{"compound": "monoclinic InSeO3F", "space_group": "P21/m", "method": "HSE06", "calculated minimum vertical band gap [eV]": 5.273}
{"compound": "cubic MgLa3O", "space_group": "Pm-3m", "method": "WC", "E_form [eV atom⁻¹]": -1.24}
{"compound": "tetragonal Ca4GaP", "space_group": "P4/mmm", "method": "PET-MAD-S 1.6 (machine-learned potential)", "Hill-averaged shear modulus G_H [GPa]": 17.93, "isotropic Young's modulus in the Voigt–Reuss–Hill (VRH) scheme [GPa]": 45.98, "C11 [GPa]": 52.19, "C12 [GPa]": 38.54, "C13 [GPa]": 14.60, "C33 [GPa]": 76.56}
{"compound": "FeRu3Si4", "space_group": "Im-3m", "method": "r2SCAN", "transverse acoustic velocity v_T in polycrystalline form [km s⁻¹]": 3.756, "Debye temperature from elastic constants [K]": 547.4}
{"compound": "Nb2TiAu2", "space_group": "I4/mmm", "method": "r2SCAN", "ρλ along the c-axis [10⁻¹⁶ Ω m²]": 20.91}
{"compound": "cubic Cu3InC", "space_group": "Pm-3m", "method": "SevenNet-l3i5 (machine-learned potential)", "incompressibility [GPa]": 139}
{"compound": "orthorhombic Mo2MnVPt4", "space_group": "Cmmm", "system": "in the unit cell of Ta2MnVPt4", "method": "PBEsol", "remark": "without LO-TO splitting", "maximum zone-center phonon frequency (no LO-TO splitting) [cm⁻¹]": 237}
{"compound": "trigonal Mg2CdZn3O6", "space_group": "P3m1", "method": "PBEsol", "mean atomic volume [A^3/atom]": 10.1}
{"compound": "rock-salt InSe", "space_group": "Fm-3m", "system": "ε_[001] = +3%, uniaxial", "method": "PET-OMAD-S (machine-learned potential)", "remark": "without LO-TO splitting", "maximum zone-center phonon frequency (no LO-TO splitting) [cm⁻¹]": 112, "expt.": "unstrained InSe (gamma (layered), R3m): highest zone-centre phonon 227 cm⁻¹ (Raman)"}
{"compound": "monoclinic ordered GaTe0.25Se0.25S0.5", "space_group": "Cm", "method": "rVV10", "effective mass of electrons [m0]": 0.11}
{"compound": "orthorhombic TaZr3", "space_group": "Pmm2", "method": "r2SCAN", "electronic DOS in a window of about ±0.2 eV centered on the Fermi energy [states/eV per atom]": 1.047, "avg. Fermi velocity v_F [10⁵ m/s]": 3.381, "directionally averaged bare plasma frequency [eV]": 4.443, "orientationally averaged ρλ figure of merit [10⁻¹⁶ Ω m²]": 10.61}
{"compound": "tetragonal ZnNiGaAl", "space_group": "P4mm", "method": "HSE06", "mean atomic volume [A^3/atom]": 13.7}